## In3AlGa2P6 (P31m), -1% equibiaxial strain in (0001)
PBEsol results
calculated minimum direct band gap: 1.017 eV

## ferroelectric LiNbO3 (R3c), -3% equibiaxial strain in (0001)
GLLB-SC results
calculated minimum direct band gap: 6.116 eV
lab value: unstrained LiNbO3 (R3c): smallest direct gap 4.0 eV (single crystal, 298 K, direct transition)

## Ga4PAsSb2 (Cm), -1.6% equibiaxial strain in (001)
HSE06 results
calculated minimum direct band gap: 1.039 eV

## SrGeO3 (R32), 5 GPa
HSE06@PBE results
calculated minimum direct band gap: 3.263 eV
lab value: SrGeO3 (cubic perovskite, Pm-3m) at ambient pressure: smallest direct gap 3.5 eV

## Cd3SSe2 (Cm), -0.5% uniaxial strain along [001]
SCAN results
calculated minimum direct band gap: 1.076 eV

## Cd3Mg3S5Te (P3m1), +2.25% shear, axes [0001] and [1-100]
PBE results
calculated minimum direct band gap: 0.285 eV

## ordered Mg0.5Zn0.5O (P3m1), -4.5% equibiaxial strain in (0001), other strain components zero
PBEsol results
calculated minimum direct band gap: 1.879 eV
lab value: Mg0.5Zn0.5O (alloy, P63mc): band gap 4.5 eV (film)

## lanarkite (Pb2SO5)
HSE06@PBE results
calculated minimum direct band gap: 4.504 eV

## HfSiO4 (P21/c), on the lattice of GeSiO4
PBE0@PBE results
calculated minimum direct band gap: 6.430 eV

## ordered Ga0.5Al0.5N (P3m1), +0.8% equibiaxial strain in (0001)
HSE06@PBE results
calculated minimum direct band gap: 4.050 eV

## ordered ZnSe0.5Te0.5 (P3m1), +1% equibiaxial strain in (10-10)
LDA results
calculated minimum direct band gap: 0.160 eV
lab value: unstrained ZnSe0.5Te0.5 (alloy, F-43m): band gap 2.3 eV

## K2TaNbO6 (R3m)
HSE06 results
calculated minimum direct band gap: 3.619 eV